Simulation summary

Pb$_{5}$SnS$_{6}$ (space group No. 10), at a pressure of 1.5 GPa / r²SCAN / mean atomic volume: 25.7 Å³/atom
rhombohedral BiFeO$_{3}$ (space group No. 161) / mTASK / total magnetic moment per atom: 0.00 μ_B/atom; vs measured: BiFeO3 (perovskite): saturation moment per atom 0.01 μB (in a saturating field, 5 K, weak ferromagnetism of canted antiferromagnet, epitaxial film, SQUID magnetometry)
MoRuCoSi$_{3}$ (space group No. 25) / GGA-PBEsol / theoretical energy band gap: 0.00 eV
MgPb3Se2Te2 (space group Cmm2) / r²SCAN / ρ: 6.964 g cm⁻³ / mean NN distance: 2.832 Å / lattice parameter along the a axis: 8.909 Å / b-axis lattice constant: 12.12 Å / cell length c: 4.679 Å / average distance from the Pb site to its 4 nearest neighbors: 3.126 Å
B2 TiRu (space group No. 221), uniaxially strained by -1.5% along [111] / r²SCAN / near-Fermi-level density of states (DOS, window half-width ≈ 0.2 eV): 0.233 states/eV per atom / mean Fermi speed: 7.011 10⁵ m/s / strain energy: 2.574 meV/atom / longitudinal stress in uniaxial tension (+) or compression (−): -3.697 GPa
In$_{3}$Sc$_{2}$N$_{5}$ (space group No. 12) / GGA-PBEsol / mean atomic volume: 12.0 Å³/atom
Sc$_{4}$InGaC$_{2}$ (space group No. 166) / PET-MAD-S 1.6 (machine-learned potential) / bulk modulus B: 77 GPa
bcc Li / WC / bulk modulus B: 13 GPa; vs measured: bulk modulus 12 GPa (bcc)
Sr$_{2}$MgH$_{6}$ (space group No. 164) / DD-PBE0 / theoretical minimum direct band gap: 4.543 eV
K$_{2}$BaIrO$_{5}$ (space group No. 71), at a pressure of 8 GPa / GGA-PBEsol / near-Fermi-level density of states (DOS, window half-width ≈ 0.2 eV): 0.580 states/eV per atom
InGaZnO$_{4}$ (space group No. 160) / GGA-PBEsol / conduction-band effective mass: 0.19 mₑ; vs measured: InGaZnO4 (amorphous): electron mass 0.34 m_e
Ni$_{3}$Sn$_{4}$ (space group No. 12) / GGA-PBEsol / mean atomic volume: 17.5 Å³/atom; vs measured: volume 17.86 Å³/atom (diffraction)
Sr$_{3}$MgO$_{4}$ (space group No. 221) / HSE / ΔE$_{f}$: -2.57 eV/atom
SOCl$_{2}$ (space group No. 14), at a pressure of 1 GPa / HSE06+D3(BJ) / theoretical energy band gap: 4.66 eV
RhIn2 (space group I4/mcm) / GGA-PBEsol / theoretical energy band gap: 0.00 eV
CaPbSn$_{2}$Te$_{4}$ (space group No. 74), Imma atomic arrangement with 62% mixed pairs / PET-OMAD-S (machine-learned potential) / mean atomic volume: 32.1 Å³/atom
HfFeNi$_{6}$ (space group No. 123) / r²SCAN / total magnetic moment per atom: 0.65 μ_B/atom
InP (space group P63/mmc) / r²SCAN / near-Fermi-level density of states (DOS, window half-width ≈ 0.2 eV): 0.314 states/eV per atom / mean Fermi speed: 6.222 10⁵ m/s
Y$_{2}$Co$_{2}$CPb$_{2}$ (space group No. 12) / r²SCAN / theoretical energy band gap: 0.00 eV
CrFeIr2 (space group Pmmm), +1% biaxial strain in the (001) plane / GGA-PBEsol (remark: doubtful) / mean atomic volume: 12.9 Å³/atom
pyrite-type PbO2 (space group Pa-3) / vdW-DF3-opt1 / G$_{VRH}$: 62.05 GPa / Young's modulus (Voigt–Reuss–Hill average): 163.9 GPa / elastic stiffness constant C$_{11}$: 219.2 GPa / elastic stiffness constant C$_{12}$: 118.7 GPa / elastic stiffness constant C$_{44}$: 71.46 GPa / Poisson's ratio from the Hill-averaged bulk and shear moduli: 0.321
RbAlP (space group No. 12) / HSE / theoretical minimum direct band gap: 1.619 eV
alpha-SrSiO3 (space group C2/c), +2.4% uniaxial strain along [010] / rigid-ion Morse (force field) / mean atomic volume: 15.5 Å³/atom; vs measured: unstrained SrSiO3 (C2/c): volume 14.92 Å³/atom (293 K, diffraction)
NbW$_{2}$Al (space group No. 141) / HSE / near-Fermi-level density of states (DOS, window half-width ≈ 0.4 eV): 0.622 states/eV per atom